DFT results

According to HSE03, Al4SbN3 (Cm) (on the lattice of Al4AsN3) has a calculated band gap of 0.0 eV.
As measured, MgZnO2 (alloy, P63mc) has a band gap of 4.5 eV (film). According to DFT-PBEsol, MgZnO2 (R3m) (+1.2% (0001) biaxial strain) has a calculated band gap of 1.6 eV.
According to HSEsol, NaAg3Li4S4 (P-43m) has a calculated band gap of 2.0 eV.
At the DFT-HSE06 level, SnSi3 (R3m) shows a calculated band gap of 0.7 eV.
According to PBE0, AlSc2N3 (I4/mmm) has a calculated band gap of 2.1 eV.
As measured, SiC (P63mc) has a band gap of 3.2 eV (4H, indirect). According to DFT-r2SCAN, 4H-SiC (P63mc) has a calculated band gap of 2.6 eV.
According to DFT-PBEsol, ZrTaNb4N6 (C2/m) (at 7.5 GPa) has a calculated band gap of 0.0 eV.
At the PBE0@PBE level, Ga3AlSbPAs2 (Pm) ((001) biaxial strain, ε∥ = +1.5%, ε⊥ = 0) (remark: doubtful: the step to a band edge, which was taken from another method's bands, may not hold here) shows a calculated band gap of 1.7 eV.
At the HSE06@PBE level, In3GaSe4 (P3m1) (+1.2% [1-100] uniaxial strain) shows a calculated band gap of 0.9 eV.
At the DFT (LDA) level, In4Ga2P3As3 (Cm) (-2.25% [001] uniaxial strain) (remark: doubtful: the gap is so narrow that the bands may be crossed or inverted) shows a calculated band gap of 0.1 eV.
According to TPSS, BaPbAsBr (Pmm2) (fixed BaPbAsI cell) has a calculated band gap of 0.3 eV.
At the DFT-PBE level, LuYTa2O8 (P2) (fixed LuScTa2O8 cell) shows a calculated band gap of 4.3 eV.
According to PBEsol+D3, In3GaTeSe3 (Pm) (-0.75% (001) biaxial strain) has a calculated band gap of 0.4 eV.
According to DFT-HSE06, ScGe2SbSe5 (P3m1) (+3% strain along [1-100], no Poisson relaxation) has a calculated band gap of 1.0 eV.
According to DFT-r2SCAN, WMoN2 (Pmm2) (under +1.5% shear between [001] and [100]) has a calculated band gap of 0.0 eV.
At the LAK level, Ta2Nb3C5 (R-3m) (fixed Ta2Nb3N5 cell) shows a calculated band gap of 0.0 eV.
In experiments on Cs2PbSnI6 (alloy, Pnma), the band gap is 1.35 eV (film, optical absorption onset). According to HSE06@PBE, Cs2PbSnI6 (P4/m) has a calculated band gap of 1.0 eV.
Experiment gives NbGe2 (P6222) a band gap of 0 eV (a metal, no gap). According to SCAN, NbGe2 (I4/mmm) (started as MoSi2 type) has a calculated band gap of 0.0 eV.
In experiments on GaN (F-43m), the band gap is 3.23 eV (zincblende, 298 K). At the PBE0 level, zinc-blende GaN (F-43m) shows a calculated band gap of 3.3 eV.
According to HSE06@PBE, HfZrO4 (Pc) (-0.5% biaxial strain in the (001) plane) has a calculated band gap of 6.0 eV.
According to DFT-r2SCAN, orthorhombic TiNiSi (-2% (001) biaxial strain) has a calculated band gap of 0.0 eV.
As measured, PbTe (Fm-3m) has a band gap of 0.32 eV (rock salt, 300 K). At the PW91+SOC level, altaite (lead monotelluride) (remark: doubtful: the gap is so narrow that the bands may be crossed or inverted) shows a calculated band gap of 0.1 eV.
At the DFT-HSE06 level, InBN2 (P3m1) shows a calculated band gap of 0.6 eV.
At the RPBE level, TiTa5Ru6 (P2/m) (pressurized to 12 GPa) shows a calculated band gap of 0.0 eV.
According to DFT-HSE06, CuH4CoO4 (P-1) (+1.6% [100] uniaxial strain) has a calculated band gap of 3.2 eV.
At the GFN1-xTB (tight binding) level, Ag5FCl4 (I4/mmm) (fixed Ag5FBr4 cell) shows a calculated band gap of 1.7 eV.
Experiment gives Ni (Fm-3m) a band gap of 0 eV (a metal, no gap). At the DFT-r2SCAN level, Ni (nickel) (opposite spins on successive (111) layers) shows a calculated band gap of 0.0 eV.
According to DFT-HSE06, Ba2SrTi3O9 (Pmm2) has a calculated band gap of 3.2 eV.
According to DFT (LDA), InAlAsSb (Pmm2) (fixed InGaAsSb cell) has a calculated band gap of 0.0 eV.
At the DFT-PBE level, Hf2TaNbC4 (Imma) (Imma order with 62% unlike pairs) shows a calculated band gap of 0.0 eV.
At the DFT-PBE level, Pb2ZnSTe2 (P3m1) shows a calculated band gap of 0.9 eV.
At the DFT-r2SCAN level, PtNiSi2 (Pm) shows a calculated band gap of 0.0 eV.